DFT results

Calculations on the (110) surface plane of diaspore (HAlO2) (6.9 Å film) with HSE06 yield an IP of 7.16 eV.
With r²SCAN, we obtain for Ta2CS (11-20) in R-3m (14.6 Å film) a DOS near E_F (about ±0.2 eV) of 0.385 states/eV per atom.
Calculations on scandium orthoniobate in I-4m2 with PBE (remark: doubtful) yield an average electron effective mass of 0.48 m_e.
Calculations on LiAg2Br3 (010) in Cmmm (8.4 Å film) with PBEsol yield an IP of 4.96 eV.
Calculations on M'-type yttrium orthotantalate (010) (10.8 Å film) with SevenNet-0 (machine-learned potential) yield a surface energy σ of 0.63 J/m².
Calculations on a sheet of PbBi2Te4 in R3m (1 layer) with LDA (remark: doubtful) yield a CBM depth below vacuum of 5.63 eV.
With LDA+SOC, we obtain for N substituting for O in alpha-SnO in P4/nmm (25% N) a DOS near E_F (about ±0.4 eV) of 0.194 states/eV per atom.
Calculations on Cu in Fm-3m with PW91 yield a DOS near E_F (about ±0.2 eV) of 0.290 states/eV per atom and a Fermi velocity averaged over the Fermi surface of 11.34 10⁵ m/s.
With PW91, we obtain for rhombohedral elemental bismuth (11-20) in R-3m (13.7 Å film) a DOS near E_F (about ±0.2 eV) of 0.311 states/eV per atom.
Calculations on a neutral zirconium vacancy defect in tetragonal zirconium(IV) oxide (48-atom cell) with PBEsol yield a net magnetic moment of the simulation cell (spin only) of 4 μB and a largest on-site spin moment of 0.571 μB.
With SevenNet-0 (machine-learned potential), we obtain for lead substituting for indium in K2NaInP2 in C2/c (1 in 4) a substitutional energy of 0.67 eV.
With PBEsol, we obtain for SnGeSb2Se2Te3 in Cm a calculated highest occupied to lowest unoccupied eigenvalue gap of 0.000 eV.
With rVV10, we obtain for NbMo3Se8 in Pmm2 a mean atomic volume of 21.7 Å³ per atom.
Calculations on ordered InAlSe1.5S1.5 in C2 with PET-MAD-S 1.6 (machine-learned potential) yield a mean atomic volume of 21.4 Å³ per atom.
With PBEsol, we obtain for ordered MgS0.75Te0.25 (11-20) in P3m1 (10.4 Å film) a CBM depth below vacuum of 3.25 eV.
Calculations on a neutral tellurium vacancy defect in a sheet of ordered PtS0.5Te0.5 (36-atom cell, from the pure elements) with LDA (remark: doubtful: a reported test of magnetic order or of stability may not show what is said of it) yield a defect formation energy of 1.34 eV.
With PBE, we obtain for Cl substituting for O (next to 2 Nb and 1 Ru) in RuNbO4 in Cmmm (1 in 16) a DOS near E_F (about ±0.4 eV) of 0.559 states/eV per atom.
With PBE, we obtain for a (110) film of RuIr (about 8 Å thick ({100} on the underlying cubic axes), with Ag for the outermost Ir) a calculated energy band gap of 0.00 eV.
With r²SCAN, we obtain for InGa2P3 (11-20) in P3m1 (7.9 Å film) a CBM depth below vacuum of 4.02 eV.
With Stillinger-Weber (force field), we obtain for ordered Hg0.5Zn0.5Te0.5Se0.5 in P3m1 a C44 of 20.04 GPa, a Voigt-Reuss-Hill Poisson ratio ν_VRH of 0.346, a polycrystalline longitudinal sound velocity of 3.379 km s⁻¹, a polycrystalline transverse sound velocity of 1.641 km s⁻¹ and a Debye temperature Θ_D from the average sound velocity of 181.5 K.
Calculations on NbMn (10-10) in R-3m (3.4 Å film) with PBE (remark: doubtful) yield a surface energy σ of 1.98 J/m².
Calculations on ordered AlAs0.5Sb0.5 (11-20) in R3m (10.6 Å film) with PBEsol yield an IP of 4.89 eV.
With PBEsol, we obtain for ScZnInO4 in R3m an enthalpy of formation of -2.23 eV per atom.
With rSCAN, we obtain for a neutral Pb vacancy (next to 2 Se and 4 Te) in Pb2SeTe in P-1 (24-atom cell) a calculated largest E_g near the Fermi energy of 0.768 eV and a calculated highest occupied to lowest unoccupied eigenvalue gap of 0.000 eV. Measurements on undoped PbSe0.5Te0.5 (alloy, Fm-3m) find a band gap of 0.3 eV (300 K, optical gap).
Calculations on Sr4As2O (100) in I4/mmm (12.0 Å film) with PBEsol yield a WF of 2.84 eV.
With PBE, we obtain for indium substituting for germanium in ordered ZnSn0.5Ge0.5O3 in R3 (1 in 4) (remark: doubtful) a net magnetic moment of the simulation cell (spin only) of 0.087 μB and a largest on-site spin moment of 0.008 μB.
Calculations on Sr6CaLa7 in Pm with PBEsol yield a DOS near E_F (about ±0.4 eV) of 1.496 states/eV per atom and an E_mix (ref. Sr3Ca4 and Sr3La4, both R3m) of 21.82 meV atom⁻¹.
With PBE+D3(BJ), we obtain for body-centered cubic elemental lithium a mean atomic volume of 18.4 Å³ per atom. Experimentally, Li (Im-3m) has a volume of 21.05 Å³/atom (20 K, diffraction).
With MACE-MPA-0 (machine-learned potential), we obtain for AgCuGeSe3 (010) in Cm (4.1 Å film) a surface energy σ of 0.19 J/m².
Calculations on ordered Hf0.5Ti0.5Si (010) in P2_1/m (7.4 Å film) with LDA yield a DOS near E_F (about ±0.2 eV) of 0.600 states/eV per atom.
Calculations on KLaHf2O6 in I-42m with TPSS yield a calculated largest E_g near the Fermi energy of 4.274 eV and a calculated highest occupied to lowest unoccupied eigenvalue gap of 4.274 eV.
With vdW-DF-cx, we obtain for the (010) surface of orthorhombic NiGe in Pnma (3.5 Å film) a DOS near E_F (about ±0.2 eV) of 0.648 states/eV per atom.